Experiment gives unstrained NaCdPO4 (Pna21) a volume of 12.71 Å³/atom (diffraction). Within LDA, tetragonal NaCdPO4 (space group I-4) ((100) plane strained biaxially by -3%) is found to have an average volume per atom of 14.2 Å^3/atom.
In the lab, Rb2PdF6 (Fm-3m) at ambient pressure shows a volume of 17.48 Å³/atom (diffraction). Within r2SCAN, Rb2PdF6 (space group P-3m1) (at 5 GPa) is found to have an average volume per atom of 14.3 Å^3/atom.
monoclinic Li2PtO3 (space group C2/m) (at p = 15 GPa) was studied in PBEsol, where its average volume per atom equals 8.3 Å^3/atom.
Within MACE-MPA-0 (machine-learned potential), orthorhombic Sr3ZnCuO5 (space group Imm2) is found to have an average volume per atom of 14.6 Å^3/atom.
Sc3Co6Cd2In (space group C2/m) was studied in PET-OMat-S (machine-learned potential), where its average volume per atom equals 14.9 Å^3/atom.
orthorhombic Pt3ZnO6 (space group Cmmm) was studied in r2SCAN, where its average volume per atom equals 11.2 Å^3/atom.
Fe2Al3Ga (space group C2) (-0.5% biaxial strain in the (001) plane) was studied in r2SCAN, where its average volume per atom equals 12.5 Å^3/atom.
Within r2SCANh+SOC, Ba2CuAgCd2S5 (space group Cm) (+2.25% biaxial strain in the (001) plane) is found to have an average volume per atom of 24.3 Å^3/atom.
Within PET-OMAD-S (machine-learned potential), tetragonal SnSi5 (space group I-4m2) (+2.4% uniaxial deformation along [110]) is found to have an average volume per atom of 22.3 Å^3/atom.
Within EAM (force field), monoclinic Au3Ag2 (space group C2/m) (at p = 8 GPa) is found to have an average volume per atom of 16.0 Å^3/atom.
rhombohedral Hf2Ti3Rh (space group R-3m) was studied in PBEsol, where its average volume per atom equals 17.4 Å^3/atom.
orthorhombic Sc2AlN3 (space group Immm) was studied in PBEsol0, where its average volume per atom equals 10.2 Å^3/atom.
In experiments on unstrained CoSn2 (I4/mcm), the volume is 18.42 Å³/atom (diffraction). cubic CoSn2 (space group Fm-3m) ((001) plane strained biaxially by +0.5%) was studied in SCAN+rVV10, where its average volume per atom equals 19.1 Å^3/atom.
rhombohedral ordered Cd0.25Zn0.75O (space group R3m) ((11-20) plane strained biaxially by -1.6%) was studied in r2SCAN, where its average volume per atom equals 12.6 Å^3/atom.
Within MS0, Cu2SiS3 (space group Imm2) (-0.75% biaxial strain in the (010) plane) is found to have an average volume per atom of 17.2 Å^3/atom.
Within rigid-ion Morse (force field), ZnZrO3 (space group R-3) is found to have an average volume per atom of 11.7 Å^3/atom.
AgBi3Se6 (space group P-1) was studied in HSE03, where its average volume per atom equals 28.1 Å^3/atom.
Within optB88-vdW, tetragonal HfZn (space group P4/mmm) is found to have an average volume per atom of 17.8 Å^3/atom.
Within SevenNet-l3i5 (machine-learned potential), trigonal SnGe5 (space group P3m1) is found to have an average volume per atom of 25.5 Å^3/atom.
rhombohedral NaSr2InI6 (space group R3) was studied in MACE-MPA-0 (machine-learned potential), where its average volume per atom equals 46.6 Å^3/atom.
Within HSE06, triclinic NaAgHgGeSSe3 (space group P1) ((010) plane strained biaxially by -2%) is found to have an average volume per atom of 26.4 Å^3/atom.
tetragonal Ta3Ni2 (space group I4/mmm) was studied in BEEF-vdW, where its average volume per atom equals 15.5 Å^3/atom.
rhombohedral CdAl4As4S (space group R3m) ((10-10) plane strained biaxially by -1%) was studied in SevenNet-l3i5 (machine-learned potential), where its average volume per atom equals 23.7 Å^3/atom.
orthorhombic Ga4PAs2N (space group Amm2) was studied in GFN1-xTB (tight binding), where its average volume per atom equals 20.7 Å^3/atom.
BaSrCu3O5 (space group Amm2) (-3% biaxial strain in the (001) plane) was studied in AM05, where its average volume per atom equals 13.5 Å^3/atom.
Within PBEsol, CdZn3W4O16 (space group P2) is found to have an average volume per atom of 11.3 Å^3/atom.
Within rev-vdW-DF2, O (space group Cmcm) is found to have an average volume per atom of 11.7 Å^3/atom.
rhombohedral Mg2RuIn3 (space group R-3m) was studied in HISS, where its average volume per atom equals 20.7 Å^3/atom.
Within LDA, tetragonal BeZnSe2 (space group I-42d) is found to have an average volume per atom of 18.9 Å^3/atom.
Within PET-OMat-S (machine-learned potential), Sc2Ag3 (space group I4/mmm) (at 10 GPa) is found to have an average volume per atom of 17.8 Å^3/atom.
monoclinic Sr3Ca3GeO8 (space group C2/m) ((001) plane strained biaxially by +1.5%) was studied in r2SCAN, where its average volume per atom equals 15.7 Å^3/atom.
As measured, unstrained PtGe2 (Pnnm) has a volume of 17.39 Å³/atom (diffraction). Within PBEsol, orthorhombic PtGe2 (space group Pnnm) (+2.4% uniaxial deformation along [001]) is found to have an average volume per atom of 17.6 Å^3/atom.